DFT results

| Compound | Symmetry | Case | Theory | Remark | Result | measured |
|---|---|---|---|---|---|---|
| TiNi2Sn | Fm-3m | - | WC | - | density of states within about 0.2 eV of the Fermi level 0.659 states/eV per atom; mean Fermi velocity 3.000 10⁵ m/s | - |
| SnGeBi4Te8 | P2/m | two-dimensional structure, 2 layers thick | DFT-HSE06 | - | ionization energy 5.16 eV | - |
| Ti4RuAg | P4/mmm | - | r²SCAN+D3(BJ)-ATM | - | calculated band gap 0.00 eV | - |
| PtNb2S4Se2 | C2/m | neutral vacant S site (VS) (next to 3 Nb), 27-atom supercell, referenced to the pure elements | DFT-r2SCAN | doubtful: it includes the strain energy of another functional's geometry | defect formation energy 1.88 eV | - |
| Ta5Fe | C2/m | - | DFT-r2SCAN | - | bulk modulus 193 GPa | - |
| NbMo3Se7Te | P1 | - | r²SCAN+D3(BJ) | - | lattice constant a 3.374 Å; lattice constant b 5.843 Å; lattice constant c 13.46 Å | - |
| Ir3Zn2Ga | Cmmm | (010) surface, 19.1 Å film | DFT-r2SCAN | - | surface energy 2.06 J/m2 | - |
| L10 AuCu(1 0 1) surface | P4/mmm | 11.1 Å thick film | DFT-PBEsol | - | surface energy 1.24 J/m2 | - |
| Lu4SO7 | Cm | - | DFT-HSE06 | doubtful | hole mass (harmonic mean over directions) 2.771 m_e | - |
| Y2Rh3PdIn2 | P3m1 | neutral In-on-Y antisite (InY) (next to 6 In, 3 Pd and 5 Rh), simulation box of 32 atoms | DFT-HSE06 | - | density of states within about 0.4 eV of the Fermi level 0.423 states/eV per atom | - |
| CuAu-ordered CuInS2 | P-4m2 | Ge substituting for Cu, 1 in 8 | PBEsol+D3(BJ) | - | calculated widest gap near the Fermi level 0.287 eV; calculated gap between filled and empty levels 0.000 eV | undoped CuInS2 (chalcopyrite, I-42d): band gap = 1.53 eV (300 K) |
| TiAgIn | P63/mmc | - | PET-OMAD-S (machine-learned potential) | - | energy of formation -0.08 eV/atom | - |
| W3Mo2GeSi9 | Fmm2 | neutral Ge-on-W antisite (next to 3 Ge and 7 Si), 45-atom cell, from the pure elements | PET-OMat-S (machine-learned potential) | - | defect formation energy 4.36 eV | - |
| Pb8S5Se3 | P-1 | Te-for-Se substitution (TeSe) (site 1 of 2), on 1 of 6 sublattice sites | DFT-r2SCAN | - | calculated widest gap near the Fermi level 0.657 eV; calculated gap between filled and empty levels 0.657 eV | - |
| Ag3Pd3InSb | Imm2 | - | DFT-HSE06 | - | calculated band gap 0.00 eV | - |
| Fr2HgF2Cl2(0 0 1) surface | I4/mmm | 8.0 Å thick film | DFT-HSE06 | - | ionization energy 6.39 eV | - |
| Nb4BSi | P4/mcc | - | DFT-PBEsol | - | density of states within about 0.4 eV of the Fermi level 0.497 states/eV per atom; shear modulus (Hill average) 132.9 GPa; Young's modulus (Hill average) 331.3 GPa; elastic constant C11 378.8 GPa; elastic constant C12 124.1 GPa; elastic constant C13 151.8 GPa | - |
| ZrSb(0 1 0) surface | Cmcm | 10.4 Å thick film | DFT-r2SCAN | - | work function 4.53 eV | - |
| MnP-type RhSb(0 0 1) surface | - | 9.5 Å thick film | vdW-DF3-opt1 | - | density of states within about 0.2 eV of the Fermi level 0.448 states/eV per atom | - |
| CoTiO3 | R-3 | - | DFT-r2SCAN | - | largest spin moment on one atom 2.659 μB | ordered moment = 3.08 μB (ilmenite, for Co, 1.5 K, neutron powder diffraction) |
| TiTaFeCo | F-43m | (110) surface, 8.4 Å film | EAM (force field) | - | surface energy 2.01 J/m2 | - |
| PdAu2Sn6(1 0 0) surface | C2/m | 20.2 Å thick film | DFT-PBEsol | - | density of states within about 0.2 eV of the Fermi level 0.481 states/eV per atom | - |
| In4Al5Ga3P6As6 | P1 | - | DFT-r2SCAN | - | hole mass (harmonic mean over directions) 0.274 m_e; energy of mixing from In2Ga4P3As3 and In2Al4P3As3 in the P1 structure 2.227 meV/atom | - |
| 1T-HfS2 | P-3m1 | Li substituting for Hf, 1 in 9 | DFT (LDA) | - | largest spin moment on one atom 0.077 μB | - |
| ScNi4Zn | F-43m | neutral vacant Ni site (VNi), 24-atom supercell, referenced to the pure elements | DFT-PBEsol | - | defect formation energy 1.68 eV | - |
| CsAgSe4 | P2_12_12_1 | neutral vacant Se site (VSe) (next to 2 Ag and 1 Se), simulation box of 24 atoms | DD-RSH-CAM | - | calculated widest gap near the Fermi level 2.207 eV; calculated gap between filled and empty levels 2.207 eV | undoped CsAgSe4 (P212121): band gap = 1.63 eV (optical diffuse reflectance) |
| GaAl2N3(1 0 0) surface | I-4m2 | 4.7 Å thick film | DFT-PBEsol | - | electron affinity 3.87 eV | - |
| La6CSb2 | - | thin (111)-oriented layer, thickness ≈ 12 Å, indices referred to the ordered cell, Gd substituted for the outermost La | DFT-PBEsol | - | net moment 2.52 μB/atom | - |
| HgZn4S5 | I-4 | neutral vacant Hg site (VHg), simulation box of 40 atoms | DD-r²SCANH | doubtful: the run may have ended in a false, metastable or unconverged electronic or spin state | calculated widest gap near the Fermi level 2.694 eV; calculated gap between filled and empty levels 0.000 eV; net spin moment of the cell 0.250 μB; largest spin moment on one atom 0.053 μB | - |
| Co3Ni(1 1 1) surface | Pm-3m | 4.0 Å thick film | MEAM (force field) | - | surface energy 1.76 J/m2 | - |
| InAl2NP2 | Imm2 | (100) surface, 3.8 Å film | r²SCAN+D4 | - | ionization energy 6.05 eV | - |
| FePt4(10-11) surface | R-3m | 9.4 Å thick film | DFT-PBEsol | - | surface energy 2.24 J/m2 | - |